{"formula": "LiNbO3", "sg": "P2_1/c", "case": "+3% strain along the [010] axis, no transverse cell relaxation", "xc": "PET-OMat-S (machine-learned potential)", "energy relative to the unstrained cell [meV/atom]": 4.762, "uniaxial stress, positive in tension [GPa]": 3.888}
{"formula": "rock-salt TiN", "case": "+3% strain along the [001] axis, no transverse cell relaxation", "xc": "DFT (PBEsol)", "density of states within about 0.2 eV of the Fermi level [states/eV per atom]": 0.423, "mean Fermi velocity [10⁵ m/s]": 7.012, "energy relative to the unstrained cell [meV/atom]": 13.85, "uniaxial stress, positive in tension [GPa]": 15.85}
{"formula": "CsZnMnF6", "sg": "Imma", "xc": "r2SCAN meta-GGA", "largest spin moment on one atom [μB]": 3.740}
{"formula": "Sr2Cu2SiGe", "sg": "Pmm2", "case": "+1% (001) biaxial strain", "xc": "DFT (PBE)", "calculated band gap [eV]": 0.0}
{"formula": "Sr2ZrRuO6", "sg": "P4/mmm", "case": "at a pressure of 2 GPa", "xc": "DFT (PBE)", "spin polarisation near the Fermi level [%]": -49.79}
{"formula": "NbN", "sg": "I4_1md", "experiment": "NbN (hexagonal epsilon, P63/mmc): bulk modulus = 373 GPa (ceramic, 300 K, ultrasonic measurements)", "xc": "CHGNet 0.3.0 (machine-learned potential)", "bulk modulus [GPa]": 442}
{"formula": "Pb2HfTiO6", "sg": "Pmm2", "case": "uniaxially strained by +1.5% along [010]", "xc": "MACE-MPA-0 (machine-learned potential)", "energy relative to the unstrained cell [meV/atom]": 1.647, "uniaxial stress, positive in tension [GPa]": 2.531}
{"formula": "Ca3La3CdPb", "sg": "R-3m", "xc": "r2SCAN meta-GGA", "calculated band gap [eV]": 0.0}
{"formula": "KLaNb2O6", "sg": "P4/mmm", "case": "-1% (100) biaxial strain", "xc": "DFT (PBE)", "density of states within about 0.2 eV of the Fermi level [states/eV per atom]": 0.280, "energy relative to the unstrained cell [meV/atom]": 3.481, "mean in-plane stress, positive in tension [GPa]": -4.114}
{"formula": "NiAuSn6Bi2", "sg": "C2", "case": "-2.25% (010) biaxial strain", "xc": "PET-OMat-S (machine-learned potential)", "volume [Å³ per atom]": 26}
{"formula": "Pd5CuSn2", "sg": "Pmm2", "xc": "DFT (PBEsol)", "density [g/cm³]": 11.24, "mean distance to the nearest neighbour [Å]": 2.727, "lattice constant a [Å]": 4.562, "lattice constant b [Å]": 5.703, "lattice constant c [Å]": 4.729, "mean distance from the Pd site to its 12 nearest neighbours [Å]": 2.797}
{"formula": "Rb5Cl4I", "sg": "P4/mmm", "case": "at a pressure of 1.5 GPa", "xc": "DFT (PBE)", "lattice constant a [Å]": 9.316, "lattice constant c [Å]": 4.100, "density [g/cm³]": 3.248, "mean distance to the nearest neighbour [Å]": 3.304, "shortest distance from Cl to its first shell of neighbours [Å]": 3.246, "longest distance from Cl to its first shell of neighbours [Å]": 4.100}